Within HSE06@PBE, a sheet of InTe [P63/mmc] (2 layers) is found to have a theoretical smallest direct gap of 1.613 eV. As measured, InTe (P63/mmc) has a band gap of 1.8 eV (film, 2 layers, scanning tunnelling spectroscopy).

The (100) surface plane of NbAsP [No. 12] (12.1-Å-thick slab) was studied in DFT-PBE, where its surface formation energy equals 1.46 J m⁻².

The (010) surface plane of BiSbO4 [No. 65] (7.4-Å-thick slab) was studied in DFT-PBE, where its average nearest-neighbor distance equals 2.063 Å, its vertical distance between the film's topmost and bottommost nuclei equals 5.784 Å and its shortest interatomic distance equals 2.002 Å.

Cu3ZnPd2 [No. 164] was studied in DFT-PBEsol, where its ρλ along the c-axis equals 8.761 10⁻¹⁶ Ω m².

Within PBE+D3(BJ), a sheet of CdZnCl2Br2 [Cm] (1 layer) is found to have an ionisation energy of 7.22 eV.

P_Ge in Pb2CGe [No. 115] (P doping level: 25%) was studied in PBE+D3(BJ), where its DOS near E_F (about ±0.4 eV) equals 0.297 states/eV per atom.

ordered ZnS0.4Se0.6 [No. 119] was studied in PET-OMAD-S (machine-learned potential), where its cell volume per atom equals 21.1 A^3/atom.

Ba2PbZr2TiO9 [No. 156] was studied in DFT-r2SCAN (remark: doubtful: it includes the strain energy of another functional's geometry), where its formation enthalpy equals -3.28 eV/atom.

Within DFT-PBEsol, the (11-20) surface plane of ordered In0.5Ga0.5N [No. 160] (10.1-Å-thick slab) is found to have a theoretical smallest direct gap of 0.738 eV. When In0.5Ga0.5N (alloy, wurtzite, P63mc) is measured, the band gap is 1.75 eV (film, 295 K, optical absorption).

Within DFT-PBEsol, the (101) surface plane of ThBiSe [No. 129] (11.6-Å-thick slab) is found to have an electron work function of 3.99 eV.

A (110)-oriented film of TiO2 (around 8 angstroms thick, outermost oxygen swapped out for sulfur) was studied in RPBE (remark: doubtful), where its DOS near E_F (about ±0.2 eV) equals 0.267 states/eV per atom.

Within DFT-PBEsol, the (11-20) surface of LaYO3 [P-3m1] (3.8 Å film) is found to have an EA of 1.55 eV.

Mg_Ti in ScTiN2 [No. 59] (substitution level 1/8) was studied in DFT-PBE, where its ΔE_sub equals 1.55 eV.

A 2D slab of ordered HfTe0.5Se0.5S was studied in DFT-PBEsol, where its formation enthalpy equals -1.31 eV/atom.

Within DFT-PBEsol, the (10-10) surface plane of eta-MgZn2 (8.9-Å-thick slab) is found to have a surface formation energy of 0.93 J m⁻².

The (010) surface plane of PtPd3Ni2Si3 [No. 38] (10.6-Å-thick slab) was studied in DFT-PBE, where its electron work function equals 4.57 eV.